Relaxed structures from a DFT study of vanadium (V, which isn't a vacancy) on Mo's site in MoSe2 (P63/mmc)

They can include metastable forms and reference structures, such as a clean host or a free molecule. Learned potentials proposed many of the starting structures, and made any amorphous part.

A periodic cell (Mo17Se36V, charge +1), relaxed in r2SCAN+rVV10:
54
Lattice="9.916 0 0 4.958 8.5875 0 0 0 13.0926" pbc="T T T"
Se 4.965 0.956 1.621
Se 3.305 3.817 1.623
Se 6.616 3.822 1.624
Se 4.964 6.682 1.624
Se 8.272 6.685 1.622
Se 11.573 6.686 1.621
Se 1.627 0.97 1.657
Se 8.301 0.977 1.657
Se 9.917 3.786 1.656
Mo 3.309 1.904 3.274
Mo 6.6 1.91 3.273
V 9.909 1.904 3.274
Mo 4.951 4.765 3.273
Mo 8.259 4.781 3.274
Mo 11.565 4.778 3.274
Mo 6.616 7.624 3.273
Mo 9.916 7.634 3.274
Mo 13.217 7.624 3.274
Se 1.624 0.974 4.889
Se 4.964 0.96 4.926
Se 8.301 0.979 4.889
Se 3.304 3.821 4.923
Se 6.615 3.825 4.922
Se 9.916 3.791 4.89
Se 4.963 6.684 4.922
Se 8.27 6.688 4.924
Se 11.572 6.689 4.926
Se 3.305 1.903 8.158
Se 6.612 1.903 8.158
Se 9.917 1.904 8.157
Se 4.958 4.766 8.159
Se 8.265 4.766 8.157
Se 11.568 4.766 8.157
Se 6.612 7.63 8.158
Se 9.917 7.63 8.158
Se 13.222 7.63 8.157
Mo 1.657 0.959 9.813
Mo 4.963 0.96 9.813
Mo 8.269 0.959 9.812
Mo 3.309 3.821 9.812
Mo 6.616 3.821 9.812
Mo 9.921 3.821 9.812
Mo 4.963 6.685 9.812
Mo 8.268 6.684 9.812
Mo 11.574 6.684 9.812
Se 3.302 1.911 11.468
Se 6.609 1.911 11.468
Se 9.913 1.911 11.468
Se 4.955 4.773 11.466
Se 8.261 4.773 11.467
Se 11.565 4.774 11.467
Se 6.608 7.637 11.468
Se 9.914 7.636 11.466
Se 13.218 7.637 11.467

A periodic cell (Mo17Se36V, charge +1, atomic moments summing to 1.8 μB), relaxed in r2SCAN+rVV10 with forces of up to 0.13 eV/Å left:
54
Lattice="9.916 0 0 4.958 8.5875 0 0 0 13.0926" pbc="T T T"
Se 1.624 0.969 1.647
Se 4.959 0.96 1.616
Se 3.31 3.821 1.615
Se 6.617 3.822 1.618
Se 9.914 3.794 1.65
Se 4.964 6.686 1.617
Se 8.275 6.686 1.61
Se 11.567 6.681 1.614
Se 8.3 0.975 1.656
Mo 3.307 1.913 3.273
Mo 6.593 1.91 3.277
V 9.919 1.91 3.273
Mo 4.956 4.77 3.273
Mo 8.256 4.787 3.276
Mo 11.572 4.772 3.273
Mo 6.622 7.618 3.269
Mo 9.916 7.634 3.273
Mo 13.212 7.616 3.268
Se 1.628 0.968 4.895
Se 4.957 0.956 4.93
Se 8.299 0.977 4.889
Se 3.308 3.822 4.93
Se 6.618 3.822 4.929
Se 9.914 3.79 4.899
Se 4.963 6.685 4.926
Se 8.273 6.689 4.935
Se 11.572 6.682 4.93
Se 3.304 1.908 8.158
Se 6.609 1.907 8.158
Se 9.914 1.908 8.159
Se 4.956 4.77 8.16
Se 8.263 4.771 8.158
Se 11.566 4.769 8.158
Se 6.609 7.633 8.158
Se 9.914 7.633 8.16
Se 13.221 7.634 8.158
Mo 1.657 0.958 9.812
Mo 4.962 0.96 9.814
Mo 8.269 0.959 9.813
Mo 3.31 3.821 9.813
Mo 6.616 3.821 9.812
Mo 9.92 3.821 9.814
Mo 4.962 6.685 9.814
Mo 8.267 6.684 9.813
Mo 11.575 6.683 9.813
Se 3.303 1.907 11.469
Se 6.611 1.907 11.469
Se 9.915 1.906 11.468
Se 4.957 4.769 11.467
Se 8.262 4.769 11.468
Se 11.568 4.77 11.469
Se 6.61 7.633 11.469
Se 9.916 7.631 11.467
Se 13.219 7.633 11.468

A periodic cell (Mo17Se36V, charge -1), relaxed in r2SCAN+rVV10:
54
Lattice="9.916 0 0 4.958 8.5875 0 0 0 13.0926" pbc="T T T"
Se 1.622 0.976 1.643
Se 4.963 0.957 1.606
Se 8.301 0.979 1.645
Se 3.305 3.819 1.614
Se 6.615 3.822 1.613
Se 9.918 3.784 1.642
Se 4.962 6.683 1.613
Se 8.271 6.686 1.613
Se 11.571 6.686 1.607
Mo 3.314 1.906 3.269
Mo 6.597 1.911 3.269
V 9.915 1.908 3.268
Mo 4.956 4.77 3.268
Mo 8.258 4.778 3.268
Mo 11.57 4.78 3.269
Mo 6.613 7.625 3.268
Mo 9.917 7.635 3.269
Mo 13.216 7.621 3.268
Se 1.623 0.975 4.894
Se 4.963 0.957 4.931
Se 8.302 0.978 4.892
Se 3.306 3.82 4.922
Se 6.615 3.822 4.923
Se 9.918 3.783 4.895
Se 4.963 6.683 4.923
Se 8.27 6.685 4.924
Se 11.572 6.685 4.93
Se 3.304 1.908 8.158
Se 6.611 1.908 8.158
Se 9.915 1.908 8.158
Se 4.957 4.771 8.159
Se 8.263 4.77 8.158
Se 11.567 4.77 8.158
Se 6.609 7.633 8.158
Se 9.915 7.633 8.159
Se 13.221 7.634 8.158
Mo 1.656 0.958 9.817
Mo 4.962 0.959 9.817
Mo 8.268 0.958 9.817
Mo 3.309 3.82 9.818
Mo 6.615 3.821 9.817
Mo 9.92 3.82 9.818
Mo 4.962 6.684 9.818
Mo 8.267 6.683 9.817
Mo 11.574 6.683 9.817
Se 3.304 1.907 11.477
Se 6.611 1.907 11.477
Se 9.916 1.907 11.477
Se 4.957 4.77 11.477
Se 8.263 4.769 11.477
Se 11.568 4.77 11.477
Se 6.61 7.633 11.477
Se 9.916 7.632 11.476
Se 13.221 7.633 11.477

A periodic cell (Mo17Se36V, atomic moments summing to 0.9 μB), relaxed in r2SCAN+rVV10:
54
Lattice="9.916 0 0 4.958 8.5875 0 0 0 13.0926" pbc="T T T"
Se 4.964 0.957 1.616
Se 3.304 3.819 1.62
Se 6.616 3.823 1.621
Se 4.963 6.683 1.621
Se 8.271 6.686 1.619
Se 11.572 6.687 1.616
Se 1.625 0.972 1.652
Se 8.301 0.978 1.653
Se 9.916 3.788 1.652
Mo 3.311 1.904 3.273
Mo 6.599 1.91 3.273
V 9.911 1.905 3.273
Mo 4.952 4.767 3.273
Mo 8.259 4.78 3.273
Mo 11.567 4.779 3.273
Mo 6.615 7.624 3.273
Mo 9.916 7.634 3.273
Mo 13.217 7.623 3.273
Se 1.625 0.972 4.893
Se 4.964 0.957 4.93
Se 8.301 0.977 4.892
Se 3.304 3.819 4.925
Se 6.616 3.823 4.924
Se 9.917 3.789 4.894
Se 4.963 6.683 4.924
Se 8.271 6.686 4.927
Se 11.572 6.687 4.929
Se 3.304 1.906 8.155
Se 6.611 1.906 8.155
Se 9.916 1.906 8.155
Se 4.957 4.769 8.157
Se 8.264 4.768 8.155
Se 11.568 4.769 8.155
Se 6.61 7.632 8.156
Se 9.916 7.632 8.156
Se 13.221 7.632 8.155
Mo 1.657 0.959 9.813
Mo 4.963 0.959 9.813
Mo 8.268 0.959 9.813
Mo 3.309 3.821 9.813
Mo 6.616 3.821 9.813
Mo 9.921 3.821 9.813
Mo 4.962 6.684 9.813
Mo 8.268 6.683 9.813
Mo 11.574 6.683 9.813
Se 3.303 1.909 11.471
Se 6.61 1.909 11.471
Se 9.915 1.909 11.471
Se 4.956 4.771 11.47
Se 8.262 4.771 11.47
Se 11.566 4.771 11.471
Se 6.609 7.635 11.471
Se 9.915 7.634 11.47
Se 13.22 7.635 11.471

A periodic cell (Mo37Se76V, charge -1), relaxed in r2SCAN+rVV10:
114
Lattice="-11.5687 -8.5875 0 -13.2214 5.725 0 -6.6107 0 -13.0926" pbc="T T T"
Se -24.787 -4.772 -11.478
Se -21.482 -4.771 -11.481
Se -14.875 -4.771 -11.48
Se -26.445 -1.909 -11.482
Se -23.135 -1.907 -11.479
Se -19.828 -1.909 -11.482
Se -16.53 -1.91 -11.482
Se -13.223 -1.907 -11.478
Se -9.916 -1.903 -11.482
Se -24.791 0.954 -11.479
Se -21.485 0.957 -11.478
Se -18.178 0.958 -11.478
Se -14.873 0.956 -11.479
Se -11.563 0.954 -11.483
Se -19.832 3.82 -11.48
Se -16.526 3.823 -11.482
Se -16.559 -7.613 -11.449
Se -18.179 -4.808 -11.45
Se -8.227 0.975 -11.449
V -18.178 -6.679 -9.821
Mo -14.865 -6.675 -9.82
Mo -26.44 -3.816 -9.82
Mo -23.135 -3.815 -9.821
Mo -19.838 -3.81 -9.821
Mo -16.519 -3.81 -9.821
Mo -13.221 -3.815 -9.82
Mo -24.79 -0.956 -9.82
Mo -21.48 -0.951 -9.821
Mo -18.177 -0.951 -9.821
Mo -14.878 -0.952 -9.821
Mo -11.569 -0.952 -9.82
Mo -8.265 -0.962 -9.82
Mo -23.14 1.913 -9.82
Mo -19.831 1.912 -9.821
Mo -16.522 1.915 -9.82
Mo -13.217 1.905 -9.821
Mo -9.922 1.913 -9.821
Mo -18.177 4.764 -9.82
Se -16.559 -7.613 -8.192
Se -21.482 -4.771 -8.161
Se -18.179 -4.808 -8.192
Se -14.875 -4.771 -8.161
Se -11.569 -4.771 -8.162
Se -26.444 -1.909 -8.159
Se -23.135 -1.907 -8.163
Se -19.827 -1.909 -8.16
Se -16.529 -1.91 -8.159
Se -13.223 -1.907 -8.163
Se -9.916 -1.903 -8.159
Se -21.485 0.957 -8.163
Se -18.178 0.958 -8.164
Se -14.873 0.956 -8.162
Se -11.563 0.954 -8.159
Se -8.227 0.975 -8.192
Se -19.832 3.821 -8.161
Se -16.526 3.823 -8.159
Se -13.218 3.816 -8.163
Se -18.178 -6.679 -4.935
Se -14.874 -6.679 -4.935
Se -11.568 -6.678 -4.934
Se -23.137 -3.816 -4.934
Se -19.831 -3.817 -4.935
Se -16.527 -3.817 -4.935
Se -13.221 -3.816 -4.934
Se -9.915 -3.816 -4.934
Se -21.484 -0.954 -4.934
Se -18.179 -0.954 -4.934
Se -14.873 -0.954 -4.934
Se -11.568 -0.954 -4.934
Se -8.262 -0.953 -4.936
Se -4.957 -0.952 -4.935
Se -19.832 1.909 -4.934
Se -16.526 1.909 -4.934
Se -13.221 1.909 -4.934
Se -9.914 1.909 -4.936
Se -14.873 4.772 -4.934
Mo -13.221 -7.633 -3.273
Mo -21.485 -4.77 -3.273
Mo -18.179 -4.771 -3.274
Mo -14.874 -4.771 -3.273
Mo -11.568 -4.771 -3.273
Mo -8.263 -4.771 -3.273
Mo -23.137 -1.908 -3.273
Mo -19.832 -1.909 -3.273
Mo -16.526 -1.909 -3.274
Mo -13.221 -1.909 -3.273
Mo -9.915 -1.908 -3.273
Mo -6.61 -1.908 -3.274
Mo -18.179 0.954 -3.273
Mo -14.874 0.954 -3.273
Mo -11.568 0.954 -3.274
Mo -8.263 0.955 -3.274
Mo -4.957 0.955 -3.273
Mo -16.526 3.817 -3.273
Mo -13.221 3.817 -3.273
Se -14.872 -6.678 -1.611
Se -11.568 -6.678 -1.611
Se -23.137 -3.815 -1.611
Se -19.831 -3.816 -1.612
Se -16.526 -3.816 -1.613
Se -13.22 -3.817 -1.611
Se -9.915 -3.816 -1.611
Se -6.61 -3.816 -1.612
Se -21.484 -0.954 -1.611
Se -18.179 -0.954 -1.613
Se -14.873 -0.954 -1.613
Se -11.567 -0.953 -1.613
Se -8.262 -0.953 -1.613
Se -4.957 -0.953 -1.612
Se -16.526 1.91 -1.613
Se -13.22 1.909 -1.612
Se -9.915 1.909 -1.613
Se -6.61 1.909 -1.613
Se -14.873 4.773 -1.611

A periodic cell (Mo37Se76V, atomic moments summing to 0.9 μB), relaxed in r2SCAN+rVV10:
114
Lattice="-11.5687 -8.5875 0 -13.2214 5.725 0 -6.6107 0 -13.0926" pbc="T T T"
Se -24.784 -4.772 -11.473
Se -21.479 -4.772 -11.473
Se -14.877 -4.773 -11.473
Se -26.439 -1.912 -11.474
Se -23.134 -1.909 -11.472
Se -19.829 -1.903 -11.474
Se -16.529 -1.905 -11.474
Se -13.225 -1.91 -11.473
Se -9.92 -1.907 -11.475
Se -24.792 0.953 -11.473
Se -21.485 0.958 -11.472
Se -18.179 0.96 -11.472
Se -14.873 0.955 -11.474
Se -11.568 0.951 -11.475
Se -19.832 3.822 -11.473
Se -16.522 3.819 -11.474
Se -16.553 -7.617 -11.438
Se -18.179 -4.802 -11.438
Se -8.231 0.972 -11.438
V -18.178 -6.681 -9.814
Mo -14.859 -6.679 -9.814
Mo -26.436 -3.819 -9.815
Mo -23.129 -3.819 -9.815
Mo -19.835 -3.803 -9.815
Mo -16.52 -3.804 -9.814
Mo -13.224 -3.818 -9.814
Mo -24.786 -0.954 -9.814
Mo -14.875 -0.951 -9.815
Mo -11.572 -0.955 -9.815
Mo -8.27 -0.963 -9.815
Mo -21.483 -0.949 -9.815
Mo -18.177 -0.948 -9.815
Mo -23.14 1.909 -9.815
Mo -19.831 1.917 -9.815
Mo -16.523 1.911 -9.815
Mo -13.219 1.907 -9.816
Mo -9.926 1.908 -9.815
Mo -18.172 4.762 -9.815
Se -16.554 -7.617 -8.191
Se -21.48 -4.773 -8.157
Se -18.179 -4.802 -8.192
Se -14.877 -4.773 -8.157
Se -11.571 -4.772 -8.157
Se -26.439 -1.912 -8.156
Se -23.134 -1.909 -8.158
Se -19.829 -1.903 -8.156
Se -16.529 -1.905 -8.155
Se -13.225 -1.91 -8.157
Se -9.92 -1.907 -8.156
Se -21.485 0.958 -8.158
Se -18.179 0.96 -8.159
Se -14.873 0.955 -8.157
Se -11.568 0.951 -8.156
Se -8.232 0.971 -8.193
Se -19.833 3.822 -8.157
Se -16.522 3.819 -8.157
Se -13.216 3.815 -8.158
Se -18.178 -6.679 -4.932
Se -14.874 -6.679 -4.933
Se -11.568 -6.678 -4.933
Se -23.136 -3.815 -4.932
Se -19.83 -3.817 -4.933
Se -16.526 -3.817 -4.933
Se -13.221 -3.816 -4.932
Se -9.915 -3.816 -4.932
Se -21.483 -0.953 -4.932
Se -18.178 -0.954 -4.932
Se -14.872 -0.954 -4.932
Se -11.567 -0.953 -4.931
Se -8.262 -0.952 -4.933
Se -4.957 -0.952 -4.933
Se -19.831 1.91 -4.932
Se -16.525 1.91 -4.932
Se -13.22 1.91 -4.931
Se -9.914 1.909 -4.933
Se -14.873 4.772 -4.932
Mo -13.221 -7.633 -3.273
Mo -21.485 -4.77 -3.273
Mo -18.179 -4.771 -3.272
Mo -14.874 -4.771 -3.272
Mo -11.568 -4.771 -3.272
Mo -8.263 -4.771 -3.272
Mo -23.138 -1.908 -3.273
Mo -19.832 -1.909 -3.273
Mo -16.527 -1.909 -3.273
Mo -13.221 -1.909 -3.272
Mo -9.915 -1.908 -3.272
Mo -6.61 -1.908 -3.273
Mo -18.179 0.954 -3.273
Mo -14.874 0.954 -3.272
Mo -11.568 0.955 -3.272
Mo -8.263 0.955 -3.272
Mo -4.957 0.955 -3.272
Mo -16.527 3.817 -3.272
Mo -13.221 3.818 -3.272
Se -14.873 -6.679 -1.611
Se -11.568 -6.679 -1.612
Se -23.137 -3.815 -1.611
Se -19.832 -3.816 -1.612
Se -16.526 -3.817 -1.612
Se -13.22 -3.817 -1.611
Se -9.916 -3.817 -1.611
Se -6.61 -3.816 -1.613
Se -21.485 -0.954 -1.611
Se -18.179 -0.954 -1.613
Se -14.874 -0.955 -1.612
Se -11.568 -0.954 -1.612
Se -8.263 -0.954 -1.613
Se -4.958 -0.953 -1.612
Se -16.526 1.909 -1.613
Se -13.221 1.909 -1.612
Se -9.916 1.91 -1.613
Se -6.61 1.909 -1.612
Se -14.874 4.773 -1.611

A periodic cell (Mo17Se36V, net moment 1 μB), relaxed in HSE06 with forces of up to 0.10 eV/Å left:
54
Lattice="9.916 0 0 4.958 8.5875 0 0 0 13.0926" pbc="T T T"
Se 4.963 0.956 1.637
Se 3.303 3.818 1.642
Se 6.615 3.822 1.642
Se 4.962 6.682 1.643
Se 8.27 6.685 1.64
Se 11.571 6.686 1.638
Se 1.624 0.971 1.673
Se 8.3 0.977 1.674
Se 9.915 3.787 1.673
Mo 3.311 1.904 3.273
Mo 6.6 1.91 3.273
V 9.911 1.905 3.273
Mo 4.953 4.767 3.273
Mo 8.259 4.781 3.273
Mo 11.567 4.779 3.273
Mo 6.615 7.624 3.273
Mo 9.916 7.634 3.273
Mo 13.217 7.623 3.273
Se 1.623 0.971 4.872
Se 4.963 0.956 4.908
Se 8.3 0.976 4.871
Se 3.303 3.818 4.903
Se 6.615 3.822 4.903
Se 9.915 3.788 4.872
Se 4.962 6.682 4.903
Se 8.269 6.685 4.905
Se 11.571 6.686 4.907
Se 3.306 1.907 8.177
Se 6.612 1.907 8.177
Se 9.917 1.907 8.177
Se 4.958 4.77 8.178
Se 8.265 4.769 8.177
Se 11.569 4.769 8.177
Se 6.612 7.633 8.177
Se 9.917 7.633 8.178
Se 13.223 7.633 8.177
Mo 1.657 0.959 9.813
Mo 4.963 0.959 9.813
Mo 8.268 0.959 9.813
Mo 3.309 3.82 9.813
Mo 6.615 3.821 9.813
Mo 9.92 3.82 9.813
Mo 4.962 6.684 9.813
Mo 8.267 6.683 9.813
Mo 11.574 6.683 9.813
Se 3.304 1.91 11.45
Se 6.611 1.91 11.449
Se 9.916 1.91 11.449
Se 4.957 4.772 11.448
Se 8.264 4.772 11.449
Se 11.568 4.772 11.449
Se 6.61 7.636 11.449
Se 9.916 7.635 11.448
Se 13.221 7.636 11.449

A periodic cell (Mo17Se36V, charge +1), relaxed in HSE06:
54
Lattice="9.916 0 0 4.958 8.5875 0 0 0 13.0926" pbc="T T T"
Se 4.952 0.956 1.634
Se 3.314 3.821 1.631
Se 6.619 3.818 1.636
Se 4.963 6.689 1.635
Se 8.278 6.685 1.62
Se 11.561 6.673 1.631
Se 1.629 0.962 1.663
Se 8.293 0.97 1.68
Se 9.912 3.799 1.663
Mo 3.305 1.921 3.272
Mo 6.579 1.91 3.276
V 9.926 1.916 3.272
Mo 4.964 4.776 3.272
Mo 8.261 4.798 3.275
Mo 11.577 4.765 3.272
Mo 6.637 7.616 3.269
Mo 9.915 7.633 3.272
Mo 13.201 7.603 3.268
Se 1.63 0.963 4.879
Se 4.949 0.955 4.911
Se 8.292 0.972 4.863
Se 3.312 3.825 4.913
Se 6.62 3.82 4.91
Se 9.911 3.799 4.882
Se 4.962 6.69 4.906
Se 8.275 6.69 4.924
Se 11.564 6.676 4.913
Se 3.306 1.907 8.18
Se 6.611 1.906 8.18
Se 9.916 1.907 8.181
Se 4.959 4.769 8.182
Se 8.265 4.77 8.179
Se 11.568 4.769 8.179
Se 6.611 7.632 8.18
Se 9.916 7.633 8.181
Se 13.223 7.633 8.179
Mo 1.657 0.958 9.814
Mo 4.962 0.959 9.815
Mo 8.268 0.958 9.814
Mo 3.309 3.82 9.813
Mo 6.616 3.82 9.813
Mo 9.92 3.821 9.814
Mo 4.962 6.685 9.814
Mo 8.267 6.683 9.814
Mo 11.573 6.683 9.813
Se 3.303 1.909 11.449
Se 6.612 1.909 11.448
Se 9.915 1.909 11.447
Se 4.957 4.772 11.446
Se 8.263 4.772 11.448
Se 11.568 4.773 11.447
Se 6.611 7.636 11.448
Se 9.916 7.634 11.447
Se 13.22 7.635 11.448

A periodic cell (Mo17Se36V, charge +1), relaxed in DD-RSH-CAM:
54
Lattice="9.916 0 0 4.958 8.5875 0 0 0 13.0926" pbc="T T T"
Se 4.964 0.955 1.642
Se 3.304 3.816 1.643
Se 6.615 3.821 1.645
Se 4.963 6.681 1.645
Se 8.271 6.684 1.643
Se 11.572 6.685 1.642
Se 1.626 0.969 1.678
Se 8.3 0.976 1.678
Se 9.916 3.785 1.677
Mo 3.309 1.904 3.274
Mo 6.6 1.91 3.273
V 9.909 1.904 3.274
Mo 4.951 4.765 3.273
Mo 8.259 4.781 3.274
Mo 11.565 4.778 3.274
Mo 6.616 7.624 3.273
Mo 9.916 7.634 3.274
Mo 13.216 7.624 3.274
Se 1.623 0.973 4.869
Se 4.963 0.959 4.905
Se 8.3 0.978 4.868
Se 3.303 3.82 4.903
Se 6.614 3.824 4.901
Se 9.915 3.79 4.869
Se 4.962 6.683 4.901
Se 8.269 6.687 4.904
Se 11.571 6.688 4.905
Se 3.306 1.903 8.178
Se 6.613 1.904 8.178
Se 9.918 1.905 8.178
Se 4.959 4.767 8.18
Se 8.266 4.767 8.178
Se 11.57 4.767 8.178
Se 6.613 7.631 8.179
Se 9.918 7.631 8.179
Se 13.223 7.631 8.178
Mo 1.657 0.959 9.813
Mo 4.963 0.96 9.813
Mo 8.269 0.959 9.812
Mo 3.309 3.821 9.812
Mo 6.616 3.821 9.812
Mo 9.921 3.821 9.812
Mo 4.963 6.685 9.812
Mo 8.268 6.684 9.812
Mo 11.574 6.684 9.812
Se 3.303 1.911 11.448
Se 6.61 1.912 11.447
Se 9.914 1.912 11.447
Se 4.956 4.774 11.445
Se 8.262 4.774 11.446
Se 11.566 4.774 11.447
Se 6.609 7.638 11.447
Se 9.915 7.637 11.446
Se 13.219 7.638 11.447

A periodic cell (Mo17Se36V, net moment 1 μB), relaxed in DD-RSH-CAM with forces of up to 0.12 eV/Å left:
54
Lattice="9.916 0 0 4.958 8.5875 0 0 0 13.0926" pbc="T T T"
Se 4.965 0.955 1.638
Se 3.3 3.817 1.64
Se 6.615 3.821 1.635
Se 4.961 6.684 1.634
Se 8.27 6.686 1.628
Se 11.57 6.69 1.635
Se 1.639 0.959 1.669
Se 8.287 0.969 1.665
Se 9.913 3.808 1.669
Mo 3.318 1.899 3.272
Mo 6.599 1.915 3.272
V 9.904 1.901 3.272
Mo 4.952 4.768 3.272
Mo 8.255 4.79 3.272
Mo 11.563 4.79 3.272
Mo 6.622 7.614 3.272
Mo 9.913 7.631 3.272
Mo 13.219 7.619 3.272
Se 1.639 0.959 4.874
Se 4.966 0.954 4.905
Se 8.288 0.968 4.879
Se 3.3 3.817 4.904
Se 6.615 3.82 4.909
Se 9.914 3.807 4.875
Se 4.962 6.683 4.909
Se 8.271 6.685 4.916
Se 11.571 6.689 4.909
Se 3.306 1.907 8.177
Se 6.612 1.907 8.177
Se 9.917 1.908 8.178
Se 4.958 4.77 8.179
Se 8.265 4.77 8.177
Se 11.569 4.771 8.176
Se 6.611 7.634 8.178
Se 9.917 7.634 8.178
Se 13.222 7.634 8.177
Mo 1.657 0.959 9.814
Mo 4.962 0.959 9.814
Mo 8.268 0.959 9.814
Mo 3.308 3.82 9.814
Mo 6.616 3.82 9.814
Mo 9.921 3.821 9.814
Mo 4.962 6.684 9.814
Mo 8.268 6.684 9.814
Mo 11.574 6.683 9.814
Se 4.957 4.771 11.449
Se 3.305 1.909 11.452
Se 6.611 1.909 11.451
Se 9.916 1.909 11.45
Se 8.264 4.771 11.45
Se 11.568 4.772 11.451
Se 6.611 7.635 11.451
Se 9.917 7.635 11.45
Se 13.221 7.635 11.451

A periodic cell (Mo17Se36V, charge -1), relaxed in DD-RSH-CAM:
54
Lattice="9.916 0 0 4.958 8.5875 0 0 0 13.0926" pbc="T T T"
Se 4.962 0.957 1.627
Se 3.304 3.818 1.635
Se 6.614 3.822 1.634
Se 4.961 6.683 1.634
Se 8.27 6.685 1.633
Se 11.57 6.685 1.628
Se 1.621 0.975 1.663
Se 8.3 0.978 1.665
Se 9.916 3.783 1.663
Mo 3.314 1.906 3.269
Mo 6.597 1.911 3.269
V 9.915 1.908 3.268
Mo 4.956 4.77 3.268
Mo 8.258 4.778 3.268
Mo 11.57 4.78 3.269
Mo 6.614 7.625 3.268
Mo 9.917 7.635 3.269
Mo 13.216 7.621 3.268
Se 1.622 0.974 4.874
Se 4.962 0.956 4.911
Se 8.301 0.977 4.871
Se 3.305 3.819 4.901
Se 6.614 3.821 4.902
Se 9.917 3.782 4.874
Se 4.962 6.682 4.902
Se 8.269 6.684 4.904
Se 11.57 6.684 4.91
Se 3.305 1.909 8.178
Se 6.612 1.909 8.178
Se 9.916 1.909 8.178
Se 4.958 4.771 8.179
Se 8.264 4.771 8.179
Se 11.568 4.771 8.178
Se 6.61 7.634 8.179
Se 9.916 7.634 8.179
Se 13.222 7.635 8.178
Mo 1.656 0.958 9.817
Mo 4.962 0.959 9.817
Mo 8.268 0.959 9.817
Mo 3.309 3.82 9.818
Mo 6.615 3.821 9.817
Mo 9.92 3.82 9.818
Mo 4.962 6.684 9.818
Mo 8.267 6.683 9.817
Mo 11.574 6.683 9.817
Se 3.305 1.908 11.456
Se 6.612 1.908 11.456
Se 9.917 1.908 11.456
Se 4.958 4.771 11.456
Se 8.264 4.77 11.456
Se 11.569 4.77 11.456
Se 6.611 7.634 11.456
Se 9.917 7.633 11.455
Se 13.222 7.634 11.456

A periodic cell (Mo17Se36V, charge +1, net moment 2 μB), relaxed in DD-RSH-CAM with forces of up to 0.11 eV/Å left:
54
Lattice="9.916 0 0 4.958 8.5875 0 0 0 13.0926" pbc="T T T"
Se 4.953 0.956 1.635
Se 3.315 3.821 1.632
Se 6.62 3.817 1.635
Se 4.963 6.691 1.633
Se 8.277 6.685 1.619
Se 11.562 6.674 1.631
Se 1.637 0.957 1.659
Se 8.283 0.964 1.672
Se 9.911 3.809 1.66
Mo 3.306 1.919 3.273
Mo 6.581 1.909 3.277
V 9.919 1.912 3.272
Mo 4.966 4.777 3.272
Mo 8.262 4.799 3.275
Mo 11.576 4.768 3.272
Mo 6.637 7.615 3.269
Mo 9.914 7.632 3.272
Mo 13.202 7.605 3.267
Se 1.638 0.958 4.883
Se 4.95 0.955 4.909
Se 8.282 0.966 4.872
Se 3.313 3.825 4.912
Se 6.621 3.819 4.912
Se 9.911 3.809 4.886
Se 4.961 6.692 4.908
Se 8.274 6.69 4.925
Se 11.565 6.677 4.912
Se 3.307 1.907 8.179
Se 6.611 1.906 8.179
Se 9.916 1.907 8.18
Se 4.959 4.769 8.181
Se 8.265 4.77 8.178
Se 11.568 4.769 8.178
Se 6.611 7.632 8.179
Se 9.916 7.633 8.181
Se 13.222 7.633 8.179
Mo 1.657 0.958 9.814
Mo 4.962 0.96 9.815
Mo 8.268 0.959 9.814
Mo 3.309 3.821 9.813
Mo 6.617 3.82 9.813
Mo 9.92 3.822 9.814
Mo 4.963 6.686 9.815
Mo 8.267 6.683 9.814
Mo 11.574 6.683 9.813
Se 3.303 1.909 11.45
Se 6.612 1.909 11.449
Se 9.915 1.909 11.447
Se 4.957 4.772 11.446
Se 8.262 4.772 11.448
Se 11.568 4.772 11.448
Se 6.611 7.636 11.449
Se 9.916 7.634 11.447
Se 13.219 7.635 11.449

A periodic cell (Mo17Se36V, charge -1), relaxed in HSE06:
54
Lattice="9.916 0 0 4.958 8.5875 0 0 0 13.0926" pbc="T T T"
Se 4.961 0.957 1.628
Se 3.305 3.819 1.637
Se 6.614 3.822 1.636
Se 4.962 6.682 1.636
Se 8.269 6.685 1.635
Se 11.569 6.684 1.629
Se 1.626 0.972 1.664
Se 8.296 0.975 1.666
Se 9.916 3.789 1.663
Mo 3.315 1.908 3.269
Mo 6.596 1.912 3.269
V 9.914 1.907 3.269
Mo 4.956 4.77 3.269
Mo 8.257 4.78 3.269
Mo 11.572 4.781 3.269
Mo 6.614 7.623 3.269
Mo 9.917 7.635 3.269
Mo 13.217 7.619 3.269
Se 1.626 0.971 4.875
Se 4.961 0.956 4.91
Se 8.296 0.974 4.872
Se 3.305 3.819 4.902
Se 6.614 3.821 4.902
Se 9.917 3.788 4.875
Se 4.962 6.682 4.902
Se 8.269 6.684 4.904
Se 11.57 6.684 4.909
Se 3.305 1.909 8.179
Se 6.612 1.909 8.179
Se 9.916 1.909 8.179
Se 4.958 4.771 8.18
Se 8.264 4.771 8.179
Se 11.569 4.771 8.179
Se 6.611 7.634 8.179
Se 9.917 7.635 8.18
Se 13.222 7.635 8.179
Mo 1.656 0.958 9.816
Mo 4.962 0.959 9.817
Mo 8.268 0.958 9.817
Mo 3.309 3.82 9.817
Mo 6.615 3.82 9.817
Mo 9.92 3.82 9.817
Mo 4.962 6.683 9.817
Mo 8.267 6.683 9.817
Mo 11.574 6.683 9.816
Se 3.305 1.908 11.454
Se 6.612 1.908 11.454
Se 9.917 1.908 11.454
Se 4.958 4.771 11.454
Se 8.264 4.771 11.454
Se 11.569 4.771 11.454
Se 6.611 7.634 11.454
Se 9.917 7.633 11.453
Se 13.222 7.634 11.454
